Calculated properties

Q: What does GGA-PBEsol give for ScAg<sub>3</sub>As<sub>2</sub>O<sub>8</sub> (C2/m) (under an applied pressure of 6 GPa) (remark: without LO-TO splitting)?
A: The highest Γ-point phonon frequency is 842 cm⁻¹.

Task: estimate the CAM-B3LYP result for Mg<sub>5</sub>SSe<sub>4</sub> (I4/mmm) ((001) in-plane biaxial strain of +1.5%, no out-of-plane cell relaxation) (remark: doubtful: the k-mesh, or the interpolation on it, may be too coarse).
Answer: calculated band gap 6.04 eV

Q: What does PET-OMAD-S (machine-learned potential) give for PdNiGe (P4/nmm) (remark: without LO-TO splitting)?
A: The highest Γ-point phonon frequency is 291 cm⁻¹.

Task: estimate the MS-B86bl result for Zr<sub>4</sub>TiNb<sub>3</sub>Ge<sub>4</sub> (I-42m).
Answer: V/N 18.4 Å3/atom

Q: What does GGA-PBEsol give for Ca2ZrO4 (Pbam)?
A: The bulk modulus B<sub>0</sub> is 132 GPa.

Q: What does AFQMC give for Li<sub>2</sub>AgPS<sub>4</sub> (I-42m)?
A: The energy of cohesion is 3.546 eV per atom.

Task: estimate the GGA-PBEsol result for VNi (P4/mmm).
Answer: elastic stiffness coefficient c<sub>13</sub> 161.7 GPa, elastic stiffness coefficient c<sub>33</sub> 375.5 GPa, elastic stiffness coefficient c<sub>44</sub> 147.2 GPa, VRH Poisson's ratio 0.316, longitudinal sound speed in the polycrystalline material 6.685 km s⁻¹ and transverse acoustic velocity v<sub>T</sub> in polycrystalline form 3.468 km s⁻¹

Q: What does r²SCAN give for PbFeAg2S4 (Fmm2, #42)?
A: The magnetic moment per atom is 0.00 μ_B/atom.

Experiment gives unstrained Ag2VPO6 (C2/m) a volume of 12.33 Å³/atom (diffraction).
Q: What does r²SCAN give for Ag2VPO6 (C2/m) (+1% biaxial strain in the (010) plane)?
A: The V/N is 12.4 Å3/atom.

Task: estimate the HSEsol result for Cu3Au-type TiIr<sub>3</sub>.
Answer: calculated band gap 0.00 eV

Experiment gives Mn2YSi2 (I4/mmm) an ordered moment of 2.4 μB (for Mn).
Task: estimate the r²SCAN result for Mn2YSi2 (Fmmm, #69).
Answer: density of states N(E) averaged over approximately E<sub>F</sub> ± 0.4 eV 0.536 states/eV per atom, spin polarization around the Fermi energy -25.12 % and maximum local spin moment 2.450 Bohr magnetons

Q: What does HSE give for CsKSe (P42/mmc)?
A: The calculated smallest direct gap is 2.615 eV.

Task: estimate the r²SCAN+rVV10+SOC result for NbV2C2 (R-3m).
Answer: V/N 11.1 Å3/atom

Q: What does HISS+SOC give for BaIn<sub>2</sub>O<sub>4</sub> (P2<sub>1</sub>/m)?
A: The electron effective mass is 0.35 m0.

Q: What does PET-OMAD-S (machine-learned potential) give for TiTa<sub>2</sub>W<sub>3</sub> (Cmm2)?
A: The V/N is 16.4 Å3/atom.

Q: What does GGA-PBEsol give for PbCd<sub>2</sub>SSe<sub>2</sub> (P3m1)?
A: The V/N is 23.2 Å3/atom.

Task: estimate the PET-OMAD-S (machine-learned potential) result for InSnSb (P6<sub>3</sub>mc) (uniaxially strained by +2.4% along [0001], zero transverse strain) (remark: without LO-TO splitting).
Answer: highest Γ-point phonon frequency 129 cm⁻¹

Task: estimate the PET-OMAD-S (machine-learned potential) result for SrLaCu<sub>2</sub>P<sub>2</sub> (P-3m1).
Answer: formation enthalpy -0.92 eV per atom

Task: estimate the LDA result for Cd<sub>4</sub>S<sub>2</sub>SeTe (I-42m).
Answer: formation enthalpy -0.54 eV per atom

Q: What does LDA give for hcp Fe (P63/mmc) (+1.5% biaxial strain in the (11-20) plane)?
A: The density of states N(E) averaged over approximately E<sub>F</sub> ± 0.2 eV is 1.178 states/eV per atom, the Fermi-surface average of v<sub>F</sub> is 3.840 10⁵ m/s, the strain energy per atom is 9.640 meV per atom and the mean in-plane stress σ<sub>∥</sub> (positive = tensile) is 10.56 GPa.

Task: estimate the r²SCAN result for Cu3Au-type Ni<sub>3</sub>In (remark: without LO-TO splitting).
Answer: highest Γ-point phonon frequency 257 cm⁻¹

Task: estimate the LAK result for Pb<sub>4</sub>SnS<sub>3</sub>TeSe (Imm2) (remark: doubtful: it includes the strain energy of another functional's geometry).
Answer: formation enthalpy -0.57 eV per atom

Task: estimate the r²SCAN result for Ir<sub>3</sub>In<sub>2</sub>Al (P4/mmm) ((001) in-plane biaxial strain of +3.6%, no out-of-plane cell relaxation) (remark: without LO-TO splitting).
Answer: highest Γ-point phonon frequency 321 cm⁻¹

Task: estimate the GGA-PBEsol result for MoSi2-type Ti2Pd (I4/mmm).
Answer: density of states N(E) averaged over approximately E<sub>F</sub> ± 0.2 eV 0.619 states/eV per atom and Fermi-surface average of v<sub>F</sub> 4.247 10⁵ m/s

Experimentally, unstrained LaPO4 (P21/c) has a band gap of 8.7 eV.
Q: What does r²SCAN give for LaPO<sub>4</sub> (I4<sub>1</sub>/a) (lattice fixed to that of LaAsO<sub>4</sub>) (remark: doubtful: two programs disagree under PBEsol)?
A: The calculated smallest direct gap is 4.436 eV.

Task: estimate the evGW0@r²SCAN result for K2AlH5 (P4/mmm).
Answer: calculated smallest direct gap 5.545 eV

Q: What does HSE give for In<sub>3</sub>GaN<sub>2</sub>As<sub>2</sub> (Cm) ((010) in-plane biaxial strain of +0.5%)?
A: The strain energy per atom is 0.540 meV per atom and the mean in-plane stress σ<sub>∥</sub> (positive = tensile) is 0.892 GPa.

Task: estimate the r²SCAN result for NaScS<sub>2</sub> (R3m).
Answer: ρ 2.685 g/cm3, mean nearest-neighbour distance 2.662 Å, lattice parameter along the a axis 3.738 Å, c 20.25 Å and avg. NN distance at the Sc site (6 neighbors) 2.597 Å

Q: What does rVV10 give for BiScSb<sub>2</sub>S<sub>6</sub> (R3m)?
A: The V/N is 24.7 Å3/atom.

Task: estimate the MACE-MPA-0 (machine-learned potential) result for TiNi5 (Cmmm) (remark: without LO-TO splitting).
Answer: highest Γ-point phonon frequency 256 cm⁻¹

Task: estimate the r²SCAN result for Cd2InPN4 (Pmn21).
Answer: electron effective mass 0.19 m0

Q: What does r²SCAN give for BaYSe<sub>2</sub>F (P4/mmm)?
A: The lowest Γ-point phonon frequency excluding acoustic modes (imaginary reported as negative) is 47.16 cm⁻¹, the mean electronic dielectric constant ε<sub>∞</sub> is 5.027, the orientationally averaged refractive index in the long-wavelength limit is 2.242 and the optical anisotropy Δn (n<sub>e</sub> − n<sub>o</sub>) is -0.317.